First-principles data

ordered Cd$_{0.25}$Hg$_{0.25}$Zn$_{0.5}$Se (#156) by DFT-PBEsol => lowest optical-branch frequency at the BZ center (negative for an imaginary mode) 20.41 cm-1
ordered InP$_{0.4}$As$_{0.4}$Sb$_{0.2}$ (#44) by hybrid DFT (HSE06) => theoretical E$_g$ 0.49 eV
Ga$_2$STe$_2$ (#44), at p = 6 GPa by r2SCAN+D4 => mean atomic volume 24.7 Å³/atom
Sc$_8$S$_5$O$_7$ (#5) by MACE-MPA-0 (machine-learned potential) => mean atomic volume 16.3 Å³/atom
Sc$_2$ZnGa (#225) by hybrid DFT (HSE06) (remark: without LO-TO splitting) => top zone-centre optical mode 234 cm-1
BeMg3Te3S (Cm) by hybrid DFT (HSE06) => theoretical E$_g$ 2.86 eV
GeCu2O4 (C2/c), -1.2% uniaxial strain along [100] by hybrid DFT (HSE06) => theoretical E$_g$ 3.17 eV
KTiF$_2$BrCl (#139) by PBEsol+DMFT => long-time d-shell moment in the paramagnet (maximum over sites) 0.984 μ_B, maximum instantaneous local moment of a d shell 1.268 μ_B
MnCo$_2$Al (#225), +2.4% isotropic strain within the (111) plane by hybrid DFT (HSE06) (remark: doubtful) => lowest optical-branch frequency at the BZ center (negative for an imaginary mode) 168.9 cm-1
Zn$_2$TiGeO$_6$ (#146) by optB88-vdW => m$_e$* 1.33 m_0
ordered In$_{0.25}$Al$_{0.75}$Sb (#25), uniaxial strain ε = +1.6% along [100] by vdW-DF2 => mean atomic volume 34.2 Å³/atom
ordered PbGe$_{0.25}$Sn$_{0.75}$ (#35), uniaxial strain ε = +3.6% along [001] by DFT (r2SCAN) => longest Pb–neighbour distance in the first coordination sphere 2.996 Å, average lateral strain -1.260 %
YRhPtAu (Pmmm) by MS-B86bl => theoretical E$_g$ 0.00 eV
C$_3$BrN (#11) by r2SCAN+D3(BJ) (remark: doubtful: it relaxed to a cell whose proportions differ from the given one's by over 8%) => lowest optical-branch frequency at the BZ center (negative for an imaginary mode) 39.37 cm-1
InGaZnO4 (R3m), +3% shear strain between [0001] and [11-20] by PET-OMAD-S (machine-learned potential) => E(ε) − E(0) 1.934 meV atom⁻¹, shear stress τ 1.786 GPa
Ti$_3$C (#167), at the lattice parameters of Ti$_3$O by DFT (r2SCAN) => DOS within ~0.2 eV of E$_F$ 0.684 states/eV per atom
K$_2$MnCl$_4$Br$_2$ (#139), -1.2% isotropic strain within the (001) plane by DFT (LDA) => theoretical E$_g$ 0.70 eV
B$_3$P$_2$N (#63) by GFN1-xTB (tight binding) (remark: doubtful: the cell and its end members may not have kept one structure) => ΔE$_{mix}$ vs. P63/mmc BN and P63/mmc BP 90.03 meV atom⁻¹
GaAl2As3 (C222) by DFT-PBEsol => lowest optical-branch frequency at the BZ center (negative for an imaginary mode) 76.63 cm-1
TiAuIn (#216), at the lattice parameters of HfAuIn by TASK => theoretical E$_g$ 0.62 eV
MgCaNi2P2 (P-3m1) by DFT-PBEsol => lowest optical-branch frequency at the BZ center (negative for an imaginary mode) 133.7 cm-1, phonon-limited basal-plane resistivity at 300 K 17.75 micro-ohm cm, phonon-limited resistivity along the c axis at 300 K 40.94 micro-ohm cm, electron-phonon coupling constant λ 0.422, electron MFP at 300 K 6.970 nm
ScPb (#11) by PET-OMAD-S (machine-learned potential) => mean atomic volume 24.5 Å³/atom
Zr$_2$Si$_3$C$_5$ (#119) by rev-vdW-DF2 (remark: doubtful: it includes the strain energy of another functional's geometry) => E$_f$ -0.13 eV/atom
SrPbSb$_2$O$_4$Cl$_2$ (#38) by DFT-PBEsol => lowest optical-branch frequency at the BZ center (negative for an imaginary mode) 74.65 cm-1, orientationally averaged electronic relative permittivity ε$_r$,∞ 5.046, zero-frequency electronic refractive index (directional average) 2.246
ZnMoO4 (I41/a), at 8 GPa by PBEsol+U (remark: doubtful: it relaxed to a cell whose proportions differ from the given one's by over 8%) => mean atomic volume 9.4 Å³/atom [observed: ZnMoO4 (P-1) at ambient pressure: volume 14.27 Å³/atom (diffraction)]
ordered Hf$_{0.25}$Zr$_{0.75}$C (#65) by r2SCAN+D3(BJ) => E$_f$ -1.10 eV/atom
ordered In$_{0.5}$Al$_{0.5}$P$_{0.5}$As$_{0.5}$ (#115) by PET-OMAD-S (machine-learned potential) => second-order elastic constant C$_{44}$ 42.07 GPa, ν (Hill average) 0.293, Vickers hardness H$_V$ from an empirical formula 4.870 GPa, polycrystalline longitudinal sound velocity 5.081 km s⁻¹, polycrystalline shear wave velocity 2.747 km s⁻¹, Debye temperature derived from elastic moduli 316.2 K
Y$_6$WO$_{12}$ (#148) by hybrid DFT (HSE06) => mass per unit volume 5.918 g/cm3, mean nearest-neighbour (NN) spacing 2.087 Å, lattice parameter a 9.743 Å, c-axis lattice parameter 9.310 Å, average distance between Y and its 6 nearest neighbours 2.288 Å [observed: a = 9.755, c = 9.313 Å (powder X-ray diffraction); Y6WO12 (Fm-3m): density 6000 kg/m³]
Sc$_4$SiO$_8$ (#12) by DFT (r2SCAN) => lowest optical-branch frequency at the BZ center (negative for an imaginary mode) -208.5 cm-1, orientationally averaged electronic relative permittivity ε$_r$,∞ 4.053, zero-frequency electronic refractive index (directional average) 2.013
ordered Hg$_{0.25}$Zn$_{0.75}$S$_{0.25}$Se$_{0.75}$ (#156) by DFT-PBEsol => shear modulus (VRH average) 23.68 GPa, Young's modulus (Voigt–Reuss–Hill average) 63.05 GPa, second-order elastic constant C$_{11}$ 91.27 GPa, second-order elastic constant C$_{12}$ 46.26 GPa, second-order elastic constant C$_{13}$ 41.27 GPa
In$_2$SbAlAs$_4$ (#160) by PET-OMAD-S (machine-learned potential) => mean atomic volume 27.9 Å³/atom
BaMgAu$_2$V$_2$O$_8$ (#147) by PBEsol+U => mean atomic volume 13.7 Å³/atom